First-principles data

DFT (PBEsol) predicts that Be<sub>2</sub>CdZn<sub>2</sub>Te<sub>5</sub> (space group I-4m2) has a static permittivity of 10.5.
DFT (PBEsol) predicts that SiO<sub>2</sub> (space group P2<sub>1</sub>) (16 GPa) has a static permittivity of 5.0. When SiO2 (amorphous, fused silica) at ambient pressure is measured, the static permittivity is 4 (DC).
DFT (PBEsol) predicts that Ga<sub>5</sub>P<sub>4</sub>As (space group R3m) (remark: doubtful) has a static permittivity of 13.2.
AM05 gives NaMgRhH6 (space group F-43m) a static permittivity of 14.8.
DFT (PBEsol) predicts that GaAlB<sub>2</sub>As<sub>4</sub> (space group Amm2) (remark: doubtful) has a static permittivity of 13.7.
DFT (PBEsol) predicts that AgZn<sub>2</sub>AlS<sub>4</sub> (space group I-42m) has a static permittivity of 8.9.
DFT (PBEsol) predicts that Al4NP2As (space group Pmm2) (+1% uniaxial strain along [001], other dimensions held) (remark: doubtful) has a static permittivity of 13.0.
DFT (PBEsol) gives MgCd<sub>3</sub>S<sub>2</sub>Te<sub>2</sub> (space group Fmm2) (remark: doubtful) a static permittivity of 10.3.
DFT (r2SCAN) predicts that K2In2SiGe3O12 (space group P1) has a static permittivity of 7.6.
r²SCAN+D3(BJ)-ATM gives BaZnCdO3 (space group Imm2) a static permittivity of 32.7.
DFT (PBEsol) predicts that CsHS (space group P2<sub>1</sub>/m) (lattice parameters set to CsHSe values) has a static permittivity of 9.2.
DFT (r2SCAN) gives KMg<sub>2</sub>BO<sub>3</sub>Br<sub>2</sub> (space group R32) a static permittivity of 4.2.
DFT (PBEsol) gives Ag<sub>2</sub>InBS<sub>4</sub> (space group I-4) (remark: doubtful) a static permittivity of 11.1.
DFT (PBEsol) predicts that K<sub>3</sub>Ag<sub>3</sub>Sb<sub>2</sub> (space group R-3m) (remark: doubtful) has a static permittivity of 14.4.
DFT (PBEsol) predicts that MgCa<sub>2</sub>F<sub>6</sub> (space group P-31m) (-1.5% uniaxial deformation along [0001]) has a static permittivity of 7.3.
DFT (PBEsol) predicts that Al<sub>2</sub>ScGaN<sub>4</sub> (space group R3m) has a static permittivity of 32.1.
DFT (r2SCAN) predicts that Mg<sub>2</sub>PbSiAs<sub>4</sub> (space group I-4) (remark: doubtful) has a static permittivity of 14.6.
DFT (r2SCAN) predicts that rhombohedral LaGaO<sub>3</sub> (space group R-3c) (+2.4% equibiaxial strain in (0001)) has a static permittivity of 33.8. Experiment gives LaGaO3 (Pnma) a static permittivity of 27 (by microwave measurement, on a polycrystal).
DFT (r2SCAN) gives CsRbLa<sub>2</sub>O<sub>4</sub> (space group P-6m2) a static permittivity of 18.8.
DFT (PBEsol) gives SrCaMgAsP (space group Cmc2<sub>1</sub>) (remark: doubtful) a static permittivity of 17.5.
DFT (r2SCAN) predicts that Ba<sub>2</sub>HgO<sub>2</sub>Br<sub>2</sub> (space group C2/m) (+1.2% uniaxial deformation along [001]) has a static permittivity of 9.9.
DFT (PBEsol) gives PbHg<sub>2</sub>MgS<sub>4</sub> (space group I-4) a static permittivity of 15.0.
DFT (PBEsol) predicts that NaAlTe<sub>2</sub> (space group I-42d) has a static permittivity of 9.1.
DFT (PBEsol) gives KNaCdO<sub>2</sub> (space group C2/m) (remark: doubtful) a static permittivity of 10.3.